Calculated properties

At the r2SCAN+rVV10 level, a (0001)-oriented α-quartz silica surface [P3121] (slab thickness = 10.9 Å) shows an ionization potential of 8.69 eV. In experiments on SiO2 (amorphous), the ionisation energy is 9.4 eV.
According to DFT-HSE06, a two-dimensional (2D) nanosheet of Sn2S3Se [Cm] (layer count 1) (remark: doubtful) has an ionization potential of 6.97 eV.
According to DFT-PBEsol, Al_Sn in chalcopyrite BeSnAs2 [I-42d] (1 of 8 replaced) has a substitutional energy of -0.23 eV.
According to PBEsol+D3(BJ), a two-dimensional (2D) nanosheet of In2Ga2Se3Te [Pm] (layer count 1) has a heat of formation of -0.31 eV per atom.
According to DFT (LDA), a (001) slab of lead hafnate (PbHfO3) [Pnma] (slab thickness = 5.8 Å) (remark: doubtful: it includes the strain energy of another functional's geometry) has a surface energy per unit area of 1.09 J/m².
At the rev-vdW-DF2 level, neutral Cu_i in niobium hafnium telluride NbHfTe4 [P-6m2] (24 atoms per supercell, pure elements as reference) shows an E_form of -0.05 eV.
At the MACE-MPA-0 (machine-learned potential) level, a (001) slab of hydrophilite (calcium chloride) (slab thickness = 10.3 Å) (remark: doubtful) shows a surface energy per unit area of 0.40 J/m².
According to DFT-PBE, a (010) slab of hafnium niobium oxide HfNbO4 [Pmmn] (slab thickness = 3.6 Å) has a DOS near E_F (about ±0.2 eV) of 0.215 states/eV per atom.
According to SevenNet-l3i5 (machine-learned potential), a neutral Li vacancy (site 4 of 4) in Li6Cl5Br [P2/m] (24-atom cell, from the pure elements) has an E_form of 3.91 eV.
According to SCAN, a (11-20)-oriented Al2PSb surface [R3m] (slab thickness = 4.1 Å) has an electron affinity (EA) of 3.70 eV.
At the DFT-PBEsol level, the potassium lithium niobium oxide KLiNb2O6 [R3] shows an average volume per atom of 12.4 Å³ per atom.
At the DFT-PBEsol level, the Co-Ir-Ga compound Co3IrGa12 [Amm2] shows a heat of formation of -0.33 eV per atom.
According to DFT-PBEsol, a (100)-oriented Sr2FeO3Cl surface [P4/nmm] (slab thickness = 7.7 Å) (remark: not the ground state) has a surface energy per unit area of 0.76 J/m².
According to r2SCAN+D4, a sheet of Bi2Sb2Se3Te3 [C2/m] (2 layers) has a cleavage energy E_cl of 0.26 J/m².
At the PBE+D3(BJ) level, the indium gallium sulfide In3GaS4 [P3m1] shows a c13 of 12.20 GPa, a c33 of 39.52 GPa, a c44 of 9.82 GPa and a Poisson's ratio from the Hill-averaged bulk and shear moduli of 0.264.
At the DFT-PBE level, a (100) slab of scandium indium nitride Sc2InN3 [C2/m] (slab thickness = 9.5 Å) shows a calculated E_gap of 0.18 eV.
According to DFT-r2SCAN, Pb2SnSe3 [P-3m1] has a unit-cell parameter a of 4.332 angstrom and a c-axis lattice parameter of 10.62 angstrom.
According to vdW-DF, a (100) slab of titanium niobium oxide TiNbO4 [Cmmm] (slab thickness = 13.2 Å) has an E_vac − E_F of 4.88 eV.
According to DFT-PBEsol, Sn_Al (site 4 of 5) in Nb-Rh-Cu-Al compound Nb2Rh5Cu2Al5 [P4mm] (x_Sn = 10%) has a unit-cell parameter a of 2.912 angstrom, a c-axis lattice parameter of 22.91 angstrom, an average bond length at the dopant site (8 nearest neighbors) of 2.663 angstrom and a ΔV/V (per-atom volumes) of 1.741 %.
According to PET-MAD-S 1.6 (machine-learned potential), Zn substituting for Al in Li2AgAl [F-43m] (1 in 8) has a substitutional energy of 0.03 eV.
At the SevenNet-0 (machine-learned potential) level, the (0001) surface of Mn3Ga [P63/mmc] (4.0 Å film) shows a surface energy per unit area of 1.71 J/m².
At the MACE-MPA-0+D3(BJ) (machine-learned potential) level, a (001)-oriented rock-salt silver chloride surface [Fm-3m] (slab thickness = 13.6 Å) shows a surface energy per unit area of 0.37 J/m².
According to DFT-PBEsol, a (11-20)-oriented SnSi4C3Ge2 surface [R3m] (slab thickness = 3.5 Å) has an ionization potential of 4.69 eV.
At the DFT-PBE level, the Ir-Ru compound Ir3Ru [Imm2] shows a DOS near E_F (about ±0.4 eV) of 1.045 states/eV per atom.
At the HSEsol level, a two-dimensional (2D) nanosheet of boron nitride (BN) [P-6m2] (3 monolayers) shows a calculated lowest direct bandgap of 5.914 eV. In experiments on BN (hexagonal layered, P63/mmc), the smallest direct gap is 6.36 eV (film, 300 K, photocurrent excitation spectroscopy).
At the DFT-PBE level, a (100) slab of lanthanum antimonide La2Sb [I4/mmm] (slab thickness = 6.9 Å) (remark: doubtful: it includes the strain energy of another functional's geometry) shows a surface energy per unit area of 0.85 J/m².
At the DFT-PBEsol level, the (010) surface of NiP [Pbca] (10.3 Å film) shows a DOS near E_F (about ±0.2 eV) of 0.488 states/eV per atom.
According to r2SCAN+D3(BJ), a (010) slab of hafnium tantalum niobium carbide HfTaNbC3 [Imm2] (slab thickness = 6.7 Å) has a calculated E_gap of 0.00 eV.
According to DFT-r2SCAN, a (110)-oriented rock-salt tin selenide surface (slab thickness = 8.4 Å) has an ionization potential of 4.67 eV. As measured, SnSe (orthorhombic (GeS-type, Pnma)) has an ionisation energy of 4.92 eV ((100) face, XPS secondary cut-off).
According to LDA (VWN), a (110)-oriented Zr2CO surface [P4/mmm] (slab thickness = 9.2 Å) (remark: doubtful: it includes the strain energy of another functional's geometry) has a surface energy per unit area of 1.67 J/m².
According to DFT-PBEsol, a (110) film of Fe (about 14 Å thick) has an E_vac − E_F of 4.97 eV.
At the RPBE level, MoW3O12 [Im-3m] (remark: doubtful) shows an electron effective mass of 0.22 m_e.